First-principles data

crystal; space group; case; method; remark; result; lab value
B2NP; P3m1; -; PBEsol; -; C44 167.6 GPa; -
Cu2Co3Ni3; P-4m2; -; PET-OMat-S (machine-learned potential); -; C44 112.5 GPa; -
AgSbS2; R-3; -; PET-MAD-S 1.6 (machine-learned potential); -; "C44 13.92 GPa; Poisson's ratio (Voigt–Reuss–Hill average) 0.310; longitudinal wave speed c_L in a polycrystal 2.942 km s⁻¹; transverse wave speed c_T in a polycrystalline solid 1.543 km s⁻¹; Debye temperature Θ_D from the average sound velocity 179.4 K"; -
La2Y2Si3; P-6m2; -; PET-OMAD-S (machine-learned potential); -; "C44 14.54 GPa; Poisson's ratio (Voigt–Reuss–Hill average) 0.401; longitudinal wave speed c_L in a polycrystal 4.035 km s⁻¹; transverse wave speed c_T in a polycrystalline solid 1.639 km s⁻¹; Debye temperature Θ_D from the average sound velocity 176.8 K"; -
LiBiTi2O6; P4/mmm; -; SevenNet-0+D3(BJ) (machine-learned potential); -; "C44 47.96 GPa; Poisson's ratio (Voigt–Reuss–Hill average) 0.331; longitudinal wave speed c_L in a polycrystal 6.895 km s⁻¹; transverse wave speed c_T in a polycrystalline solid 3.463 km s⁻¹; Debye temperature Θ_D from the average sound velocity 511.6 K"; -
Hf5Zr2C7; I4/mmm; -; PET-OMAD-S (machine-learned potential); -; C44 120.4 GPa; -
Hf4CN2; I4/mmm; -; SevenNet-0 (machine-learned potential); -; C44 69.46 GPa; -
PdCd3; Pm-3m; lattice fixed to that of ZrCd3; PBE; -; "C44 18.35 GPa; Poisson's ratio (Voigt–Reuss–Hill average) 0.356; longitudinal wave speed c_L in a polycrystal 2.587 km s⁻¹; transverse wave speed c_T in a polycrystalline solid 1.224 km s⁻¹; Debye temperature Θ_D from the average sound velocity 146.7 K"; -
TiWCo2; P4/mmm; -; MACE-MPA-0 (machine-learned potential); -; "C44 112.6 GPa; Poisson's ratio (Voigt–Reuss–Hill average) 0.330; longitudinal wave speed c_L in a polycrystal 5.470 km s⁻¹; transverse wave speed c_T in a polycrystalline solid 2.754 km s⁻¹; Debye temperature Θ_D from the average sound velocity 390.7 K"; -
Sr2LaRuO6; R-3; -; MACE-MPA-0 (machine-learned potential); not the ground state; "C44 30.23 GPa; Poisson's ratio (Voigt–Reuss–Hill average) 0.361; longitudinal wave speed c_L in a polycrystal 5.373 km s⁻¹; transverse wave speed c_T in a polycrystalline solid 2.505 km s⁻¹; Debye temperature Θ_D from the average sound velocity 339.6 K"; -
Sc4C3; R-3m; -; PET-MAD-S 1.6 (machine-learned potential); -; "C44 75.83 GPa; Poisson's ratio (Voigt–Reuss–Hill average) 0.290; longitudinal wave speed c_L in a polycrystal 7.705 km s⁻¹; transverse wave speed c_T in a polycrystalline solid 4.191 km s⁻¹; Debye temperature Θ_D from the average sound velocity 551.0 K"; -
MgZnSi2O6; R3; -; MACE-MPA-0 (machine-learned potential); -; "C44 55.96 GPa; Poisson's ratio (Voigt–Reuss–Hill average) 0.285; longitudinal wave speed c_L in a polycrystal 8.254 km s⁻¹; transverse wave speed c_T in a polycrystalline solid 4.524 km s⁻¹; Debye temperature Θ_D from the average sound velocity 717.2 K"; -
Sn4S7Se; R3m; -; PET-MAD-S 1.6 (machine-learned potential); -; "C44 25.07 GPa; Poisson's ratio (Voigt–Reuss–Hill average) 0.248; longitudinal wave speed c_L in a polycrystal 4.296 km s⁻¹; transverse wave speed c_T in a polycrystalline solid 2.486 km s⁻¹; Debye temperature Θ_D from the average sound velocity 284.8 K"; -
Nb2CrCo3; P63/mmc; -; PET-OMat-S (machine-learned potential); -; "C44 80.77 GPa; Poisson's ratio (Voigt–Reuss–Hill average) 0.292; longitudinal wave speed c_L in a polycrystal 6.102 km s⁻¹; transverse wave speed c_T in a polycrystalline solid 3.304 km s⁻¹; Debye temperature Θ_D from the average sound velocity 467.5 K"; -
InAl2AsSb2; P3m1; -; PBE; doubtful; "C44 24.13 GPa; Poisson's ratio (Voigt–Reuss–Hill average) 0.291; empirical-model Hv 3.556 GPa; longitudinal wave speed c_L in a polycrystal 4.197 km s⁻¹; transverse wave speed c_T in a polycrystalline solid 2.279 km s⁻¹; Debye temperature Θ_D from the average sound velocity 244.3 K"; -
ordered ScGa0.5Al0.5O3; R3; -; MACE-MPA-0 (machine-learned potential); -; "C44 85.86 GPa; Poisson's ratio (Voigt–Reuss–Hill average) 0.303; longitudinal wave speed c_L in a polycrystal 8.236 km s⁻¹; transverse wave speed c_T in a polycrystalline solid 4.375 km s⁻¹; Debye temperature Θ_D from the average sound velocity 661.8 K"; -
ReMoO6; P4/mmm; -; PET-OMat-S (machine-learned potential); -; C44 90.71 GPa; -
ScGa2AlO6; R3; -; MACE-MPA-0+D3(BJ) (machine-learned potential); -; "C44 86.21 GPa; Poisson's ratio (Voigt–Reuss–Hill average) 0.300; longitudinal wave speed c_L in a polycrystal 7.900 km s⁻¹; transverse wave speed c_T in a polycrystalline solid 4.224 km s⁻¹; Debye temperature Θ_D from the average sound velocity 654.3 K"; -
TaW2N3; P-6m2; -; PET-OMat-S (machine-learned potential); -; C44 106.9 GPa; -
Ti2Nb3ZrN6; P3m1; -; SevenNet-l3i5 (machine-learned potential); -; C44 125.6 GPa; -
ordered Rb0.5Li0.5Cl0.5Br0.5; R3m; -; SevenNet-l3i5+D3(BJ) (machine-learned potential); -; C44 14.13 GPa; -
cubic perovskite YAlO3; -; -; r2SCAN; -; "C44 164.6 GPa; Poisson's ratio (Voigt–Reuss–Hill average) 0.217; longitudinal wave speed c_L in a polycrystal 8.855 km s⁻¹; transverse wave speed c_T in a polycrystalline solid 5.322 km s⁻¹; Debye temperature Θ_D from the average sound velocity 814.0 K"; "YAlO3 (Pnma): longitudinal speed of sound 8.13 km/s (at room temperature, from the elastic moduli and density); YAlO3 (perovskite structure, Pnma): transverse speed of sound 4.57 km/s (polycrystal)"
TeI2; P42/mnm; -; LDA; -; C44 -1.28 GPa; -
InAlO3; R-3c; -; MACE-MPA-0 (machine-learned potential); -; "C44 77.74 GPa; Poisson's ratio (Voigt–Reuss–Hill average) 0.370; longitudinal wave speed c_L in a polycrystal 6.278 km s⁻¹; transverse wave speed c_T in a polycrystalline solid 2.848 km s⁻¹; Debye temperature Θ_D from the average sound velocity 440.0 K"; -
In2GaAl2P5; R3m; -; GFN1-xTB (tight binding); -; "C44 27.39 GPa; Poisson's ratio (Voigt–Reuss–Hill average) 0.303; empirical-model Hv 4.770 GPa; longitudinal wave speed c_L in a polycrystal 5.556 km s⁻¹; transverse wave speed c_T in a polycrystalline solid 2.956 km s⁻¹; Debye temperature Θ_D from the average sound velocity 344.1 K"; -
AgCuIn; R3m; -; PET-OMAD-S (machine-learned potential); -; "C44 41.09 GPa; Poisson's ratio (Voigt–Reuss–Hill average) 0.358; longitudinal wave speed c_L in a polycrystal 3.704 km s⁻¹; transverse wave speed c_T in a polycrystalline solid 1.742 km s⁻¹; Debye temperature Θ_D from the average sound velocity 227.2 K"; -
Cu2GaScSe4; I-4; -; PET-OMat-S (machine-learned potential); -; "C44 21.26 GPa; Poisson's ratio (Voigt–Reuss–Hill average) 0.373; longitudinal wave speed c_L in a polycrystal 4.080 km s⁻¹; transverse wave speed c_T in a polycrystalline solid 1.837 km s⁻¹; Debye temperature Θ_D from the average sound velocity 214.9 K"; -
CdBe3S3Se; P3m1; -; PET-MAD-S 1.6+D3(BJ) (machine-learned potential); -; "C44 32.74 GPa; Poisson's ratio (Voigt–Reuss–Hill average) 0.276; longitudinal wave speed c_L in a polycrystal 5.972 km s⁻¹; transverse wave speed c_T in a polycrystalline solid 3.320 km s⁻¹; Debye temperature Θ_D from the average sound velocity 425.9 K"; -
In2AlAs3; P3m1; lattice fixed to that of In2AlSb3; PET-OMat-S (machine-learned potential); -; "C44 21.51 GPa; Poisson's ratio (Voigt–Reuss–Hill average) 0.016; longitudinal wave speed c_L in a polycrystal 3.407 km s⁻¹; transverse wave speed c_T in a polycrystalline solid 2.389 km s⁻¹; Debye temperature Θ_D from the average sound velocity 237.6 K"; -
hexagonal Li3Sb; P63/mmc; -; PET-OMat-S (machine-learned potential); -; C44 16.04 GPa; -
ordered TiMo0.5W0.5Fe4; P3m1; -; PET-OMat-S (machine-learned potential); -; C44 67.08 GPa; -
SiC; P-6m2; -; PET-OMat-S (machine-learned potential); -; "C44 109.2 GPa; Poisson's ratio (Voigt–Reuss–Hill average) 0.114; longitudinal wave speed c_L in a polycrystal 12.01 km s⁻¹; transverse wave speed c_T in a polycrystalline solid 7.928 km s⁻¹; Debye temperature Θ_D from the average sound velocity 1158 K"; "SiC (3C, F-43m): Debye temperature 1200 K; SiC (phase not stated): longitudinal speed of sound 11.94 km/s (ceramic, sintered, 3.16 g/cm3), transverse speed of sound 7.2 km/s (ceramic, armour-grade tile, density 3.155 g/cm3, ultrasonic); SiC (α, wurtzite, P63mc): Poisson's ratio 0.16"